DFT results

According to LAK, Sc2InAl3Cu3O12 in Cm, monoclinic (remark: doubtful: it includes the strain energy of another functional's geometry) has a formation energy per atom of -2.53 eV/atom.

At the PET-MAD-S 1.6 (machine-learned potential) level, Ag4PbP10 in R3m shows a formation energy per atom of -0.08 eV/atom.

At the SCAN level, Na4MnN2S in P4/mmm, tetragonal (remark: doubtful: it includes the strain energy of another functional's geometry) shows a formation energy per atom of -0.39 eV/atom.

At the PBE+D2 level, MoSnSi in P3212 (remark: doubtful: it includes the strain energy of another functional's geometry) shows a formation energy per atom of -0.04 eV/atom.

Experiment gives CdGeP2 (I-42d) a formation enthalpy of -97.2 kJ/mol. According to AM05, CdGeP2 in R3m, rhombohedral (remark: doubtful: it includes the strain energy of another functional's geometry) has a formation energy per atom of 0.05 eV/atom.

According to DFT (r2SCAN), TiNbC2 in Fd-3m has a formation energy per atom of -0.91 eV/atom.

According to DFT (r2SCAN), Ta5VN6 in P-6, hexagonal has a formation energy per atom of -1.33 eV/atom.

According to r2SCAN+rVV10, Pd2CuSn in Pmm2 (remark: doubtful: it includes the strain energy of another functional's geometry) has a formation energy per atom of -0.35 eV/atom.

At the DFT (r2SCAN) level, BaCdVO4 in I4mm, tetragonal (remark: doubtful: it includes the strain energy of another functional's geometry) shows a formation energy per atom of -2.27 eV/atom.

At the DFT-PBEsol level, SbGaSe2Te in R3m, rhombohedral (remark: doubtful: it includes the strain energy of another functional's geometry) shows a formation energy per atom of -0.27 eV/atom.

At the PET-OMAD-S (machine-learned potential) level, In3AsSb2 in P3m1, trigonal shows a formation energy per atom of -0.10 eV/atom.

At the DFT-PBEsol level, MgSiAs2 in R-3m, rhombohedral shows a formation energy per atom of -0.18 eV/atom.

At the DFT-PBE level, Ca3PbF8 in Cmmm, orthorhombic shows a formation energy per atom of -3.53 eV/atom.

At the optB88-vdW level, GeSiCSn in P3m1, trigonal (remark: doubtful: it includes the strain energy of another functional's geometry) shows a formation energy per atom of 0.43 eV/atom.

According to MACE-MPA-0 (machine-learned potential), PbTiO2Se in P4/mmm, tetragonal has a formation energy per atom of -1.68 eV/atom.

According to DFT (r2SCAN), Zr3CN2 in C2/m, monoclinic (C2/m-type order, 56% pairs of dissimilar atoms) has a formation energy per atom of -1.73 eV/atom.

At the PET-OMat-S (machine-learned potential) level, RuCo2Ni2Si10 in R3m, rhombohedral shows a formation energy per atom of -0.39 eV/atom.

According to DFT (r2SCAN), TiSiC2 in Pm, monoclinic (remark: doubtful: it includes the strain energy of another functional's geometry) has a formation energy per atom of -0.25 eV/atom.

At the DFT-PBE level, ScInAl2N4 in P2/m, monoclinic shows a formation energy per atom of -0.89 eV/atom.

At the DFT (LDA) level, MoCoSi in F-43m (remark: doubtful) shows a formation energy per atom of -0.29 eV/atom.

According to DFT-PBEsol, Rb4ZnPAs in R3m has a formation energy per atom of -0.38 eV/atom.

Experiment gives V2O5 (Pmmn) a formation enthalpy of -1550 kJ/mol (298 K, Kubaschewski thermochemical tables). According to r2SCAN+D3(BJ)-ATM, V2O5 in C2/m, monoclinic has a formation energy per atom of -2.30 eV/atom.

At the rSCAN level, TiSi3C4 in P3m1, trigonal (remark: doubtful: it includes the strain energy of another functional's geometry) shows a formation energy per atom of -0.25 eV/atom.

At the DFT (r2SCAN) level, Pb2HfSnO6 in I4mm, tetragonal shows a formation energy per atom of -2.24 eV/atom.